| Compound | Space group | System | Functional | Computed smallest direct gap [eV] | experiment |
|---|---|---|---|---|---|
| CaO (burnt lime) | - | film with its surfaces parallel to the (001) planes, about 14 Å thick, with Sr for the outermost Ca | hybrid DFT (HSE06) | 2.821 | - |
| chalcopyrite MgSnAs2 | - | (110) facet, 6.5 Å film | DFT (r2SCAN) | 0.798 | - |
| orthorhombic divanadium pentoxide | Pmmn, #59 | (010) facet, 17.3 Å film | hybrid DFT (HSE06) | 2.896 | bulk V2O5 (Pmmn): smallest direct gap 2.3 eV (powder, diffuse reflectance) |
| AlTaO4 | - | (001) film, about 10 Å thick, with Te for the outermost O | optB88-vdW | 0.383 | - |
| delafossite silver indium oxide | - | (11-20) facet, 9.8 Å film | HSEsol | 1.659 | bulk AgInO2 (3-layer polytype, R-3m): smallest direct gap 3.0 eV (powder, diffuse reflectance) |
| BeZn3S3Se | P3m1 | (11-20) surface, 9.4 Å film | HSE03 | 3.435 | - |
| Hf2ZrSe6 | C2/m, #12 | 2D sheet, 1 layer | HSE06@PBE | 1.444 | - |
| In3Ga2As5 | Imm2, #44 | - | PBE0 | 1.196 | - |
| gamma-tin difluoride | - | - | hybrid DFT (HSE06) | 4.903 | - |
| AlBN2 | Cm, #8 | (010) facet, 4.0 Å film | DFT (PBEsol) | 1.113 | - |
| ilmenite-type sodium metaniobate | R-3, #148 | (10-11) facet, 8.9 Å film | DFT (PBE) | 3.934 | bulk NaNbO3 (Pbcm): smallest direct gap 4.45 eV (295 K, spectroscopic ellipsometry) |
| rocksalt zinc monoxide | - | - | HSE06@PBE | 3.807 | ZnO (hexagonal, P63mc): band gap 3.3 eV |